Computed values

sodium niobate [R3c, rhombohedral]
functional: PBE0@PBE
calculated E<sub>g</sub>^dir: 5.322 eV
experiment: NaNbO3 (Pbcm): smallest direct gap = 4.45 eV (295 K, spectroscopic ellipsometry)

(11-20)-oriented rhombohedral aluminum carbide surface, 8.3 Å thick film
functional: B3LYP
calculated E<sub>g</sub>^dir: 2.379 eV

cesium hexafluorosilicate [Fm-3m, cubic]
functional: DFT (LDA)
calculated E<sub>g</sub>^dir: 6.954 eV

(100)-oriented CsCNS surface [Pnma, orthorhombic], 4.0 Å thick film
functional: HSE06@PBE
calculated E<sub>g</sub>^dir: 5.182 eV